First-principles data

rev-vdW-DF2 gives a nanosheet of LiSbO₂ (space group P4mm) (1L) (remark: doubtful) an electron affinity (EA) of 3.2 eV.
PBE+D3(BJ) predicts that a nanosheet of ordered Hf₀.₅Zr₀.₅S₂ (space group C2/m) (2L) has an electron affinity (EA) of 5.3 eV.
HSE06@PBE gives a (112̄0)-oriented film of GaP (thickness ≈ 8 Å, As substituted for the outermost P) a calculated direct gap E_g,dir of 2.509 eV.
PBE gives cubic CsHgCl₃ (space group Pm3̄m) a compression modulus of 28 GPa.
vdW-DF2 gives SnPbSeTe (space group I4̄m2) (remark: doubtful: it includes the strain energy of another functional's geometry) a mixing energy relative to Pb₂SeTe and Sn₂SeTe in the P4/mmm structure of -2.791 meV atom⁻¹.
PBEsol predicts that Fe2ZrSi2 (space group I4/mmm) has a formation energy per atom of -0.7 eV per atom.
PBEsol gives ordered MgSe₀.₅Te₀.₅ (space group Pmn2₁) a static ε_r of 8.
SevenNet-0 (machine-learned potential) gives the (11-20) surface of Zn3GeO4 (space group R3m) (5.1 Å film) a γ_surf of 0.4 J m⁻².
PBEsol predicts that InGaAl₄N₆ (space group Cm) has a cell parameter a of 11.71 Å, a unit cell dimension b of 3.185 Å and a cell length c of 7.563 Å.
PBE predicts that the (100) surface of LaFe2Si2 (space group I4/mmm) (8.1 Å film) (remark: doubtful) has a D(E) averaged from about 0.2 eV below to about 0.2 eV above E_F of 1.386 states/eV per atom.
PET-OMat-S (machine-learned potential) gives FeNiB (space group Ima2) a formation energy per atom of -0.2 eV per atom.
SevenNet-l3i5+D3(BJ) (machine-learned potential) gives the (100) surface of β-Ga2O3 (space group C2/m) (17.9 Å film) a γ_surf of 0.7 J m⁻².
PBEsol predicts that a neutral Ga-on-P antisite defect (site 3 of 4) in ordered Ga₀.₆Al₀.₄P₀.₈As₀.₂ (space group Cm) (30-atom simulation cell) (remark: doubtful: the moment doesn't fit the electron count, so bands are partly filled on this k-mesh) has a M_tot per cell of 0.745 Bohr magnetons and a maximum atom-resolved spin moment of 0.127 Bohr magnetons.
r2SCAN gives a Si-on-As substitution in ordered Ta₀.₅Nb₀.₅As₀.₅P₀.₅ (space group Imm2) (substituted fraction x = 1/9) (remark: doubtful: it includes the strain energy of another functional's geometry) a substitutional energy of 0.9 eV.
r2SCAN predicts that a (100)-oriented surface of Zr₂N (space group P4₂/mnm) (10.7 Å thick layer) has a D(E) averaged from about 0.2 eV below to about 0.2 eV above E_F of 0.772 states/eV per atom.
PBEsol predicts that the (111) surface of Ta (space group Im-3m) (5.7 Å film) has a D(E) averaged from about 0.2 eV below to about 0.2 eV above E_F of 1.117 states/eV per atom.
PBE+D4 gives a (112̄0)-oriented surface of A7 Sb (6.6 Å thick layer) (remark: doubtful: it includes the strain energy of another functional's geometry) a γ_surf of 0.7 J m⁻².
PBE gives a (112̄0)-oriented surface of LaCuOS (space group P6̄m2) (4.0 Å thick layer) an IP of 3.9 eV.
PBE gives a (0001)-oriented film of Ag (~7 Å thick) (remark: doubtful) a D(E) averaged from about 0.2 eV below to about 0.2 eV above E_F of 0.307 states/eV per atom.
LDA predicts that a nanosheet of ordered GeS₀.₅Se₀.₅ (space group P2₁/m) (2L) has an electron affinity (EA) of 3.8 eV.
PBE+D3(BJ) predicts that a neutral vacant Ga site (site 1 of 3) in ordered In₀.₂₅Ga₀.₇₅Se (space group P3m1) (32-site supercell, all Δμ = 0 relative to the elemental phases) has an energy of formation of 2.5 eV.
PET-OMAD-S (machine-learned potential) gives a (100)-oriented surface of LaAgSb₂ (space group P4/nmm) (8.8 Å thick layer) a γ_surf of 0.8 J m⁻².
PBEsol gives the (001) surface of tetragonal LaC2 (space group I4/mmm) (9.8 Å film) a D(E) averaged from about 0.2 eV below to about 0.2 eV above E_F of 0.385 states/eV per atom.
Measurements on LaMnSi2 (Cmcm) find an ordered moment of 2.07 μB (for Mn, give or take 0.19, at 2 K, by neutron diffraction, on a powder). PBE gives LaMnSi2 (space group Cmcm) a D(E) averaged from about 0.2 eV below to about 0.2 eV above E_F of 0.398 states/eV per atom, a DOS spin polarization near E_F of -18.73 % and a maximum atom-resolved spin moment of 1.961 Bohr magnetons.
PET-OMAD-S+D3(BJ) (machine-learned potential) gives ordered CsPbBr₀.₂₅Cl₂.₇₅ (space group Pm) a G_H of 9.33 GPa, a modulus of elasticity (Hill average) of 24.31 GPa, a max. Γ phonon freq. (computed cell) of 223.4 cm^-1, a mixing energy relative to CsPbBr₃ and CsPbCl₃ in the Pnma structure of 0.784 meV atom⁻¹, a ν_H of 0.303 and an aggregate compressional wave velocity V_P of 2.589 km s⁻¹.
As measured, bulk ZnS (cubic, F-43m) has a band gap of 3.8 eV (single crystal). HSE06@PBE predicts that a (110)-oriented surface of sphalerite (ZnS) (11.6 Å thick layer) has a calculated electronic band gap of 3.5 eV.
HSE06@PBE predicts that a (010)-oriented surface of wolframite-type InTaO₄ (5.8 Å thick layer) has an electron affinity (EA) of 3.8 eV.
PBE gives a neutral Mo interstitial in Mo₂N (space group P6₃/mmc) (24-atom simulation cell) a maximum host-atom displacement Δr_max of 0.737 Å.
r²SCAN+rVV10 gives a Sb-on-Te substitution (site 1 of 3) in Sn₄Ge₂Se₃Te₃ (space group Pm) (substituted fraction x = 1/6) a calculated E_LUMO − E_HOMO of 0.000 eV.
HSE06@PBE predicts that the (10-10) surface of 2H-AuAlO2 (space group P63/mmc) (7.6 Å film) has an electron affinity (EA) of 4.2 eV.
PBE gives SnSi5 (space group Cm) a cell volume per atom of 23 Å³/atom.
PBE+D3(BJ) gives a sheet of TiSnSe4 (space group P2/m) (1 layer) a cleaving energy of 0.4 J m⁻².